Calculated properties

manganese phosphorus trisulfide (space group C2/m, No. 12) (+3.6% shear strain between [010] and [100]) was studied in rev-vdW-DF2, where its largest atomic spin magnetic moment equals 4.152 μ_B, its strain energy equals 2.617 meV/atom and its shear stress component equals 1.182 GPa. In experiments on unstrained MnPS3 (C2/m), the ordered moment is 4.43 μB (for Mn, by neutron diffraction).

Within vdW-DF, cubic strontium titanate (space group Pm-3m, No. 221) (remark: without LO-TO splitting) is found to have a highest optical phonon frequency at Γ of 502 cm-1. When SrTiO3 (Pm-3m) is measured, the highest zone-centre phonon is 546.1 cm⁻¹ (cubic perovskite, single crystal, 300 K, FTIR reflectivity).

BaTaNb2O6 (space group Amm2, No. 38) was studied in DFT (PBE), where its electronic DOS in a window of about ±0.2 eV centered on the Fermi energy equals 0.320 states/eV per atom.

Ag3Sb (space group P-6m2, No. 187) (+2% biaxial strain in the (0001) plane, other dimensions held) was studied in DFT (PBEsol), where its ⟨dNN⟩ equals 2.912 Å, its minimum first-shell coordination distance d_min of Ag equals 2.852 Å and its longest Ag–neighbour distance in the first coordination sphere equals 3.128 Å.

Mo2SSe3 (space group P-6m2, No. 187) (-1.5% biaxial strain in the (0001) plane) was studied in PBE+D3(BJ), where its reciprocal of the direction-averaged inverse hole effective mass equals 1.333 m0, its strain energy equals 6.619 meV/atom and its ⟨σ∥⟩ (tension positive) equals -3.681 GPa.

AlIn3N2As2 (space group Pm, No. 6) was studied in PET-OMAD-S (machine-learned potential), where its volume equals 18.9 A^3/atom.

BiVSe4 (space group Cmmm) was studied in DFT (PBEsol), where its electronic DOS in a window of about ±0.2 eV centered on the Fermi energy equals 0.739 states/eV per atom, its spin polarization near the Fermi level equals 39.43 % and its largest atomic spin magnetic moment equals 0.968 μ_B.

K2AgSbF6 (space group Fm-3m, No. 225) was studied in DFT (PBEsol), where its volume equals 18.6 A^3/atom.

Within DFT (r2SCAN), KBiHf2O6 (space group Amm2, No. 38) is found to have a conduction-band effective mass of 1.12 m0.

Within DFT (r2SCAN), a sheet of tantalum ditelluride (+4.5% biaxial strain in its plane) is found to have an electronic DOS in a window of about ±0.2 eV centered on the Fermi energy of 0.925 states/eV per atom, a strain energy of 48.86 meV/atom and an average in-plane stress σ2D (+ tensile, − compressive) of 4.025 N/m.

Ga2AlSb3 (space group Cc, No. 9) was studied in PET-OMat-S (machine-learned potential), where its heat of formation equals -0.14 eV atom⁻¹.

Pt4SSe5Te2 (space group P3m1, No. 156) was studied in PBE+D3(BJ), where its unit-cell edge length a equals 3.826 Å, its lattice constant c equals 19.25 Å, its ρ_calc equals 9.948 g/cc and its ⟨dNN⟩ equals 2.551 Å.